First-principles data

When Na3PaF8 (I4/mmm) is measured, the volume is 13.38 Å³/atom (100 K, diffraction). Na3PaF8 (I4/mmm) was studied in r2SCAN, where its volume equals 13.2 Å³ per atom.
Within r2SCAN, Pr2SiO4(CN2) (P-1) is found to have a volume of 13.7 Å³ per atom.
Ti4BN2 (Cmcm) was studied in r2SCAN, where its volume equals 11.0 Å³ per atom.
Within r2SCAN, RbIn5S8 (C2/m) is found to have a volume of 24.1 Å³ per atom.
Bi2CuScS5 (Cmc2_1) was studied in r2SCAN, where its volume equals 23.0 Å³ per atom.
Measurements on CuSe2O5 (C2/c) find a volume of 13.97 Å³/atom (292 K, diffraction). CuSe2O5 (C2/c) was studied in r2SCAN+rVV10, where its volume equals 13.5 Å³ per atom.
Within r2SCAN, BaInGaF6 (P3m1) is found to have a volume of 14.9 Å³ per atom.
In the lab, KFe(SO4)2·H2O (P21/m) shows a volume of 11.94 Å³/atom (diffraction). Within r2SCAN+U, krausite (KFe(SO4)2·H2O) is found to have a volume of 12.1 Å³ per atom.